Computed values

[HSEsol] Co3NiAl4 [Im-3m] (remark: doubtful): V/N = 11.5 Å³/atom
[DFT-PBEsol] Cd2Mg3ZnS2Se4 [P1]: V/N = 24.9 Å³/atom
[PET-OMat-S (machine-learned potential)] MnFe2Al3 [P4/mmm], at a pressure of 4 GPa: V/N = 11.9 Å³/atom
[DFT-PBEsol] TaHfVN3 [P-6]: V/N = 10.8 Å³/atom
[HSE12s] Ag2CdGeSe2Te2 [Fmm2]: V/N = 29.5 Å³/atom
[vdW-DF2] CaV2O6 [C2/m], +0.5% uniaxial strain parallel to [001]: V/N = 15.1 Å³/atom
[DFT-r2SCAN] FrAt [Pm-3m]: V/N = 55.1 Å³/atom
[DFT-HSE06] Ba3OS2 [P-3m1]: V/N = 28.5 Å³/atom
[PET-MAD-S 1.6 (machine-learned potential)] fluorite-type PtAl2 [Fm-3m]: V/N = 17.2 Å³/atom [experiment: volume 17.20 Å³/atom (diffraction)]
[DFT-PBEsol] Mo2IrRh [P4/mmm]: V/N = 14.4 Å³/atom
[MACE-MPA-0 (machine-learned potential)] KSrBiI6 [P312]: V/N = 51.2 Å³/atom
[HISS] In2B2N2SbAs [Cm]: V/N = 15.6 Å³/atom